Calculated properties

cubic Ru4AlGa3 in #229
functional: r²SCAN
electronic DOS in a window of about ±0.4 eV centered on the Fermi energy: 0.781 states/eV per atom
VRH shear modulus G: 108.8 GPa
E_VRH: 281.7 GPa
maximum phonon frequency at Γ (simulation cell): 321.8 cm-1
ΔH_mix relative to RuAl (Pm-3m) and RuGa (Pm-3m): -4.156 meV atom⁻¹
νH: 0.294

rhombohedral LaAl3 in #166
functional: DFT-LDA
calculated bandgap energy: 0.00 eV

CaPd2As4 in I4/mmm
functional: GGA-PBEsol
calculated bandgap energy: 0.00 eV

rhombohedral Na2RuCl6 in #148
functional: rVV10
calculated density: 2.858 g/cm³
⟨dNN⟩: 2.460 angstrom
cell length a: 6.693 angstrom
lattice constant c: 16.16 angstrom
average Cl-site bond length (first coordination sphere): 2.372 angstrom

rhombohedral SrSb2SnO6 in #146
functional: GGA-PBEsol
VRH shear modulus G: 18.50 GPa
E_VRH: 45.37 GPa
C11: 97.72 GPa
C12: 58.34 GPa
C13: 4.62 GPa
C33: 18.76 GPa

NaPt2Se3 in R-3m
functional: r²SCAN
average electron effective mass: 0.31 m₀

LiNi2P2 in I4/mmm, +1.5% biaxial strain in the (001) plane
functional: r²SCAN
remark: without LO-TO splitting
highest Γ-point phonon frequency: 486 cm-1

rhombohedral Cd3HgS4 in #160
functional: DD-r²SCANH
calculated bandgap energy: 1.76 eV

rhombohedral InGa3N4 in #160
functional: GFN1-xTB (tight binding)
cell volume per atom: 13.9 Å3/atom

monoclinic In2AlGaSbAs3 in #8
functional: B3PW91
calculated Eg^dir: 1.064 eV

orthorhombic MgMn3STe3 in #38
functional: GGA-PBEsol
remark: not the ground state
E_f: -0.19 eV atom⁻¹

orthorhombic CsKAuBi in #40
functional: DFT-LDA
calculated bandgap energy: 1.06 eV

monoclinic Y4CNS2 in #10
functional: DFT-LDA
electronic DOS in a window of about ±0.2 eV centered on the Fermi energy: 0.224 states/eV per atom

delafossite AgInO2 in #166
functional: DFT-LDA
cell volume per atom: 14.4 Å3/atom
measured: volume = 14.63 Å³/atom (diffraction)

NaYIn2Br6 in R3, +5.4% shear strain between [0001] and [11-20]
functional: GGA-PBEsol
static dielectric constant κ: 12.5

tetragonal Pb2OSe in #122
functional: WC
calculated bandgap energy: 0.15 eV

hexagonal La2Pd2SnAs in #187, on the lattice of La2Pd2GeAs
functional: vdW-DF3-opt2
calculated bandgap energy: 0.00 eV

K2NiF4-type Ba2SnO4, -0.8% biaxial strain in the (001) plane
functional: rigid-ion Morse (force field)
cell volume per atom: 16.2 Å3/atom
measured: unstrained Ba2SnO4 (I4/mmm): volume = 16.17 Å³/atom (diffraction)

trigonal NaRhS2 in #164, +1% uniaxial strain along [11-20]
functional: r²SCAN
remark: without LO-TO splitting
highest Γ-point phonon frequency: 325 cm-1

Fe2CoIr6 in P-31m
functional: HSE
electronic DOS in a window of about ±0.4 eV centered on the Fermi energy: 0.572 states/eV per atom
spin polarization around the Fermi energy: 5.17 %
maximum phonon frequency at Γ (simulation cell): 300.1 cm-1
maximum atom-resolved spin moment: 3.550 μB
ΔH_mix relative to FeIr2 (P-3m1) and CoIr2 (P-3m1): -16.74 meV atom⁻¹

tetragonal HfZrMoZn in #99
functional: r²SCAN
electronic DOS in a window of about ±0.2 eV centered on the Fermi energy: 0.849 states/eV per atom
mean Fermi velocity ⟨vF⟩: 3.890 10⁵ m/s
direction-averaged Drude plasma frequency: 4.786 eV
basal-plane Drude plasma energy ħω_p: 5.122 eV
intraband plasma energy for polarisation parallel to the c axis: 4.032 eV
product of resistivity and electron mean free path, averaged over directions: 9.819 10⁻¹⁶ Ω m²

B3PSb2 in P3m1
functional: GGA-PBEsol
cell volume per atom: 15.7 Å3/atom

tetragonal AuPN2 in #122
functional: r²SCAN
hole effective mass (harmonic mean over directions): 1.310 m₀

Sc3Mo in Immm
functional: HSE
cell volume per atom: 21.0 Å3/atom

tetragonal Mn3Pb in #99
functional: r²SCAN
E_f: 0.13 eV atom⁻¹

Sr2SSe in R-3m
functional: AM05
cell volume per atom: 28.5 Å3/atom

tetragonal Mn2Bi in #129
functional: HSE
remark: not the ground state
electronic DOS in a window of about ±0.2 eV centered on the Fermi energy: 0.247 states/eV per atom
spin polarization around the Fermi energy: -2.59 %
maximum atom-resolved spin moment: 4.541 μB

cubic Cs4I3F in #221
functional: GGA-PBEsol
remark: doubtful
hole effective mass (harmonic mean over directions): 7.657 m₀

trigonal W3Mo3Al2C4 in #156
functional: r²SCAN
cell volume per atom: 12.4 Å3/atom

Ba3OS2 in P-3m1
functional: HSE
cell volume per atom: 28.4 Å3/atom

τ-MnAl in #123, +1% uniaxial strain along [100]
functional: DFT-LDA
remark: without LO-TO splitting
highest Γ-point phonon frequency: 364 cm-1

CuIn3P2Te2 in P-4m2
functional: r²SCAN
cell length a: 4.286 angstrom
lattice constant c: 12.17 angstrom
calculated density: 5.386 g/cm³
⟨dNN⟩: 2.573 angstrom